formula, symmetry, system, experimental value, functional, remark, result
Mg4AlNbO8, I-4, strained +1.12% in shear between [001] and [100], -, HSE06@PBE, -, calculated VBM–CBM gap 5.2 eV
SnSb2Te4, I-4m2, -, SnSb2Te4 (R-3m): volume = 31.94 Å³/atom (diffraction), PBEsol, -, V/N 32 Å3/atom
cubic K3Bi, -, [110] axis strained uniaxially by +2%, unstrained K3Bi (P63/mmc): volume = 45.17 Å³/atom (diffraction), r²SCAN, -, V/N 40 Å3/atom
LaPbAlNbO6, P4/nmm, -, -, r²SCAN, -, enthalpy of formation -2.8 eV/atom
GaAlPAs, Pmm2, -, -, rSCAN, -, mh* (harmonic average over directions) 0.253 m₀
Mg3Zn2O5, I4/mmm, -, -, PBE, -, V/N 10 Å3/atom
Mg4SiGe, P4/mmm, [100] axis strained uniaxially by -3%, -, PBE, -, unit-cell parameter c 6.415 Å; crystal density 2.571 g cm⁻³; nearest-neighbor distance averaged over all atoms 2.724 Å; minimum first-shell coordination distance d_min of Ge 2.730 Å; longest Ge–X distance (X = first-shell neighbor) 2.780 Å; strain averaged over the two transverse directions 0.596 %
SnGeHf2O8, Cmm2, -, -, HSEsol, -, calculated smallest direct gap 3.896 eV
wurtzite ZnS, -, [11-20] axis strained uniaxially by -3.6%, "unstrained ZnS (2H, P63mc): band gap = 3.91 eV (2 K, gap at Gamma)", GW (G0W0@PBE), -, calculated smallest direct gap 3.296 eV
ZnSc2O4 spinel, -, (001)-plane biaxial strain: -2%, -, PET-OMAD-S (machine-learned potential), -, strain energy per atom 7.038 meV atom⁻¹; average in-plane stress (tensile positive) -4.853 GPa
Ti2WMoTe8, P-6m2, [1-100] axis strained uniaxially by +0.8%, -, optB88-vdW, -, D(E) averaged from about 0.4 eV below to about 0.4 eV above EF 0.402 states/eV per atom
AuInBr4, R-3m, -, -, LDA, doubtful: it includes the strain energy of another functional's geometry, enthalpy of formation -0.7 eV/atom